Compound	Space group	Case	Theory	Remark	Result	expt.
lutetium lead oxide (Lu6Pb3O2)	I4/mmm, no. 139	-	LDA	-	elastic stiffness constant C33 164.1 GPa; elastic stiffness constant C44 34.65 GPa; Hill-averaged Poisson ratio 0.286; polycrystalline P-wave velocity 3.541 km s⁻¹; transverse sound velocity vt of the polycrystalline aggregate 1.940 km s⁻¹; Debye temperature from elastic constants 231.0 K	-
CaMgSe2	P4/mmm	-	r²SCAN	-	calculated density 3.917 g/cm^3; average distance from each atom to its closest neighbor 2.866 angstrom; average distance d_avg from Mg to the 6 nearest atoms 2.867 angstrom; average distance d_avg from Ca to the 6 nearest atoms 2.867 angstrom	-
Ta2NbIrNi2	I4mm	-	GGA-PBEsol	-	bulk modulus K 239 GPa	-
intermetallic BaAgZn2Ga	Imm2, no. 44	-	optB88-vdW	doubtful: it includes the strain energy of another functional's geometry	formation energy from the elements -0.31 eV atom⁻¹	-
Pb4CdSTe4	R-3m, no. 166	under an applied pressure of 8 GPa	GGA-PBEsol	-	lowest optical phonon frequency at Γ (imaginary shown as negative) 42.24 cm-1	-
ordered YHg0.75Zn0.25	P4/mmm, no. 123	under an applied pressure of 8 GPa	LDA	-	volume per atom 21.1 Å^3/atom	-
InAl2PAs2	I-4m2, no. 119	-	LDA	-	lowest optical phonon frequency at Γ (imaginary shown as negative) 64.36 cm-1	-
half-Heusler TiIrSb	-	-	HSE	-	computed lowest direct band-gap energy E_dir 2.564 eV	smallest direct gap 2.4 eV (powder, diffuse reflectance)